{"compound": "CrNi6Zn", "space_group": "P4/mmm", "method": "r2SCAN", "total magnetic moment per atom [μB/atom]": 0.07}
{"compound": "Sn2NbSb(PO4)6 (10-11)", "space_group": "R3", "method": "r2SCAN", "surface energy [J m-2]": 1.20}
{"compound": "MAX-phase Ti2GeC", "method": "r2SCAN", "ΔE for the lowest-energy site swap of two unlike atoms [eV]": 4.62}
{"compound": "SrCoSi", "space_group": "P4/nmm", "system": "no spin", "method": "r2SCAN", "V/N [A^3/atom]": 22.8}
{"compound": "InAl3N4", "space_group": "Cm", "method": "r2SCAN", "shear modulus G [GPa]": 103, "elastic modulus (E) [GPa]": 261}
{"compound": "TaMo2", "space_group": "Fmmm", "method": "r2SCAN", "shear modulus G [GPa]": 100, "elastic modulus (E) [GPa]": 266}
{"compound": "L12 ScAl3 (221)", "method": "r2SCAN+rVV10", "surface energy [J m-2]": 1.66}
{"compound": "Li3SrMnN3", "space_group": "R-3", "method": "HSE06", "calculated direct band gap [eV]": 2.67, "experiment": "band gap = 1.11 eV (powder, diffuse reflectance)"}
{"compound": "NaPr(CO3)2", "space_group": "Pmc2_1", "system": "start: r²SCAN", "method": "G0W0 from r2SCAN", "remark": "4f levels left out", "G0W0-corrected r2SCAN minimum direct band gap [eV]": 8.30, "G₀W₀/r²SCAN gap difference Eg(direct) − Eg(fundamental) [eV]": 0.14}
{"compound": "Sr2PtZn3", "space_group": "Fmmm", "method": "r2SCAN", "enthalpy of formation [eV atom⁻¹]": -0.49}
{"compound": "Ni2GaGe3 (120)", "space_group": "C222_1", "system": "ISPIN = 1", "method": "r2SCAN", "surface energy [J m-2]": 1.12}
{"compound": "CuMnVO4", "space_group": "Cmcm", "method": "r2SCAN+U", "max. atomic moment [μ_B]": 4.20, "saturation magnetic polarisation Js [T]": 0.00, "magnetic energy difference ΔE = E_other − EFM (lowest-energy other order) [meV per magnetic atom]": -7}
{"compound": "BaMg5Ge2", "space_group": "Immm", "method": "r2SCAN", "total magnetic moment per atom [μB/atom]": 0.00}
{"compound": "BiMg2O2(AsO4)", "space_group": "Cmcm", "method": "r2SCAN+rVV10", "V/N [A^3/atom]": 12.9}
{"compound": "MAX-phase Ti2GaN", "method": "r2SCAN", "direction-averaged CLTE at 300 K (full QHA with r2SCAN) [ppm/°C]": 8.3, "absolute ratio of negative- to positive-Grüneisen mode contributions to thermal expansion at 300 K, calculated with r²SCAN [%]": 0.00}
{"compound": "InAl2N3", "space_group": "Cmc2_1", "method": "r2SCAN", "theoretical density [g/cm3]": 4.92, "energy above the lowest-energy combination of other phases [meV atom⁻¹]": 8, "atomization energy per atom [eV atom⁻¹]": 5.10}
{"compound": "Ti7Te", "space_group": "Fm-3m", "method": "PBEsol", "V/N [A^3/atom]": 16.8}
{"compound": "alpha-BiNbO4", "system": "neutral V_O center", "method": "r2SCAN", "net magnetic moment of the vacancy supercell relative to the pristine supercell [μ_B]": 0.00}
{"compound": "Bi2MgTiO6", "space_group": "R3", "method": "HSE06", "total magnetic moment per atom [μB/atom]": 0.00}
{"compound": "GaAl4Sb5", "space_group": "Imm2", "method": "r2SCAN", "remark": "no self-trapped carrier was found", "STH binding energy [eV]": 0.00}
{"compound": "Pd2AgAl", "space_group": "Fm-3m", "method": "r2SCAN", "V/N [A^3/atom]": 15.1}
{"compound": "Bi4Se5S", "space_group": "C2/m", "method": "HSE06", "calculated direct band gap [eV]": 0.76}
{"compound": "NiRhTe4", "space_group": "C2/m", "method": "r2SCAN", "V/N [A^3/atom]": 24.2}
{"compound": "Hg2ZnS3", "space_group": "Cmc2_1", "method": "r2SCAN", "theoretical density [g/cm3]": 6.59, "energy above the lowest-energy combination of other phases [meV atom⁻¹]": 27, "atomization energy per atom [eV atom⁻¹]": 2.34}